Simulation summary

compound, space group, system, lab value, theory, result
In5GaN6, P3m1, -, -, r2SCAN meta-GGA, a 3.487 Å; lattice constant c 16.98 Å; calculated density 6.763 g/cm³; avg. NN distance rNN 2.103 Å
GeSi5, "I-4m2, no. 119", -, -, r2SCAN meta-GGA, a 3.872 Å; lattice constant c 16.41 Å; calculated density 2.877 g/cm³; avg. NN distance rNN 2.364 Å; minimum distance from Ge to its nearest neighbors 2.390 Å; distance from Ge to its farthest first-shell neighbor 2.390 Å
ordered Sr0.5Ca0.5Al, "Amm2, no. 38", -, -, GGA-PBEsol, a 4.582 Å; b-axis lattice constant 3.996 Å; lattice constant c 12.49 Å; calculated density 2.638 g/cm³; avg. NN distance rNN 2.993 Å
Ta2WRu, "Fm-3m, no. 225", -, -, r2SCAN meta-GGA, a 6.386 Å; calculated density 16.50 g/cm³; avg. NN distance rNN 2.765 Å
RuPt3, P4/mmm, -, -, GGA-PBEsol, a 2.738 Å; lattice constant c 7.779 Å; calculated density 19.54 g/cm³; avg. NN distance rNN 2.695 Å
ramsdellite TiO2, "Pnma, no. 62", (100) in-plane biaxial strain of +2.4%, "TiO2 (Pnma): a = 9.459, b = 2.958, c = 4.902 Å (diffraction, on the paper's own axes); unstrained TiO2 (TiO2-R (ramsdellite), Pnma): density 3.87 g/cm³", r2SCAN meta-GGA, a 9.241 Å; b-axis lattice constant 3.030 Å; lattice constant c 5.004 Å; calculated density 3.785 g/cm³; avg. NN distance rNN 1.883 Å; minimum distance from O to its nearest neighbors 1.868 Å
InGaAl2Sb4, "P-4m2, no. 115", under 2 GPa, -, r2SCAN meta-GGA, a 4.377 Å; lattice constant c 12.38 Å; calculated density 5.082 g/cm³; avg. NN distance rNN 2.663 Å; minimum distance from Ga to its nearest neighbors 2.648 Å; distance from Ga to its farthest first-shell neighbor 2.648 Å
Pt5In, "P-62m, no. 189", -, -, r2SCAN meta-GGA, a 4.878 Å; lattice constant c 4.653 Å; calculated density 18.88 g/cm³; avg. NN distance rNN 2.793 Å
ordered Ba0.25Sr0.75Te, "Pm-3m, no. 221", -, -, r2SCAN meta-GGA, a 6.811 Å; calculated density 4.786 g/cm³; avg. NN distance rNN 3.405 Å
Pt7Ni2, P-31m, +2.4% biaxial strain in the (11-20) plane, -, r2SCAN meta-GGA, a 4.827 Å; lattice constant c 6.820 Å; calculated density 18.32 g/cm³; avg. NN distance rNN 2.698 Å; minimum distance from Ni to its nearest neighbors 2.691 Å; distance from Ni to its farthest first-shell neighbor 2.833 Å
ZrSSe, "P3m1, no. 156", under 3 GPa, -, r2SCAN+D3(BJ), a 3.677 Å; lattice constant c 5.747 Å; calculated density 4.991 g/cm³; avg. NN distance rNN 2.585 Å; minimum distance from S to its nearest neighbors 2.542 Å; distance from S to its farthest first-shell neighbor 2.542 Å
ordered Mg0.5Cd0.5Te, "R3m, no. 160", -, -, HSE06 hybrid DFT, a 4.608 Å; lattice constant c 22.51 Å; calculated density 4.717 g/cm³; avg. NN distance rNN 2.808 Å; minimum distance from Te to its nearest neighbors 2.797 Å; distance from Te to its farthest first-shell neighbor 2.842 Å